Computed values

Calculations on orthorhombic Re₄Y₂SiGeC₂ (space group Amm2) with CHGNet 0.3.0 (machine-learned potential) yield a volume of 16.0 Å³ per atom.
Calculations on rhombohedral NbTaNa₂O₆ (space group R3) (ε_biax = -1% in the (0001) plane) with DFT-PBE yield a volume of 12.1 Å³ per atom.
With DFT-PBEsol, we obtain for TiMoN2 (space group P-3m1) a volume of 9.6 Å³ per atom.
With PET-OMAD-S (machine-learned potential), we obtain for monoclinic Al₁₆Hf₃Sr₃ (space group C2/m) (ε_biax = -1% in the (001) plane) a volume of 19.9 Å³ per atom.
With PET-MAD-S 1.6+D3(BJ) (machine-learned potential), we obtain for ilmenite-type MgGeO₃ (space group R-3) a volume of 9.6 Å³ per atom. Experimentally, it has a volume of 9.67 Å³/atom (diffraction).
With PW91, we obtain for Au5Sn (space group R32) a volume of 18.8 Å³ per atom. Experiment gives Au5Sn (R32) a volume of 17.88 Å³/atom (diffraction).
Calculations on orthorhombic SbGaS₂Te (space group Imm2) (pressure: 4 GPa) with DFT-r2SCAN yield a volume of 26.6 Å³ per atom.
Calculations on orthorhombic PbLaLiP₂ (space group Pmmm) (ε_biax = -2.25% in the (001) plane) with vdW-DF-cx yield a volume of 21.1 Å³ per atom.
With DFT-PBEsol, we obtain for FePO3 (space group R3m) a volume of 12.5 Å³ per atom.
Calculations on orthorhombic NbTi₂HfSi₄ (space group Pmmm) (ε_biax = +1.2% in the (001) plane) with DFT-PBE yield a volume of 16.0 Å³ per atom.
Calculations on cubic GdAu (space group Pm-3m) with SevenNet-0 (machine-learned potential) yield a volume of 24.2 Å³ per atom. Experimentally, GdAu (Pm-3m) has a volume of 23.35 Å³/atom (diffraction).
With DFT-PBEsol, we obtain for rhombohedral Tl₃SbTe₃ (space group R3m) (remark: doubtful) a volume of 33.0 Å³ per atom.
Calculations on tetragonal TiO₂ (space group P4₂/nmc) (pressure: 16 GPa) with PBEsol+U yield a volume of 9.0 Å³ per atom. When TiO2 (P42/mnm) at ambient pressure is measured, the volume is 10.41 Å³/atom (diffraction).
Calculations on orthorhombic NbLaSr₂O₆ (space group Pmm2) with DFT-PBEsol yield a volume of 17.1 Å³ per atom.
With DFT-PBE, we obtain for orthorhombic VGaO₄ (space group Cmmm) a volume of 10.2 Å³ per atom.
Calculations on orthorhombic GaTh (space group Pnma) with DFT-PBEsol yield a volume of 24.7 Å³ per atom. In experiments on it, the volume is 25.58 Å³/atom (diffraction).
Calculations on rhombohedral Bi with PW91 yield a volume of 37.2 Å³ per atom. When Bi (R-3m) is measured, the volume is 35.38 Å³/atom (diffraction).
Calculations on hexagonal ZnS with CHGNet 0.3.0 (machine-learned potential) yield a volume of 20.3 Å³ per atom. In experiments on ZnS (P63mc), the volume is 19.81 Å³/atom (diffraction).
With DFT (LDA), we obtain for tetragonal ZnBaRb₂F₆ (space group P4/mmm) a volume of 19.0 Å³ per atom.
Calculations on monoclinic W₅ZrN₆ (space group C2/m) with MACE-MPA-0 (machine-learned potential) yield a volume of 11.0 Å³ per atom.
Calculations on orthorhombic Sn₃PbO₈ (space group Cmmm) with DFT-PBEsol yield a volume of 12.7 Å³ per atom.
Calculations on monoclinic ordered In₀.₇₅Ga₀.₂₅N (space group Pc) with MS2 yield a volume of 14.4 Å³ per atom.
Calculations on orthorhombic PbTi₂Ba₃O₉ (space group Cmmm) with DFT-r2SCAN yield a volume of 13.7 Å³ per atom.
With WC, we obtain for SnGe6Si (space group R3m) (+1% biaxial strain in the (11-20) plane) a volume of 24.9 Å³ per atom.
With MACE-MPA-0 (machine-learned potential), we obtain for ZrTiO4 (space group Cmmm) (+1.5% uniaxial strain along [001]) a volume of 12.0 Å³ per atom.
With DFT-PBE, we obtain for In4PAsSb2 (space group P3m1) (-1.5% biaxial strain in the (0001) plane) a volume of 31.7 Å³ per atom.
Calculations on tetragonal Be₄HgTe₅ (space group I-4) with DFT-PBEsol yield a volume of 24.1 Å³ per atom.
Calculations on ZrMoN2 (space group Pmm2) with DFT-PBEsol yield a volume of 10.8 Å³ per atom.
With DFT-PBEsol, we obtain for hexagonal ordered Ge₁.₅Si₁.₅N₄ (space group P-6) (+1.5% strain applied along the [1-100] axis) a volume of 11.6 Å³ per atom.
Calculations on GaAlS3 (space group R-3) with DFT-r2SCAN yield a volume of 17.7 Å³ per atom.
With PET-OMAD-S (machine-learned potential), we obtain for fluorite-type PbF₂ (ε_biax = +3% in the (111) plane) a volume of 17.5 Å³ per atom. As measured, unstrained PbF2 (Fm-3m) has a volume of 18.02 Å³/atom (diffraction).
Calculations on cubic Sn (space group Pm-3m) with PET-MAD-S 1.6 (machine-learned potential) yield a volume of 28.6 Å³ per atom. As measured, Sn (I41/amd) has a volume of 27.05 Å³/atom (diffraction).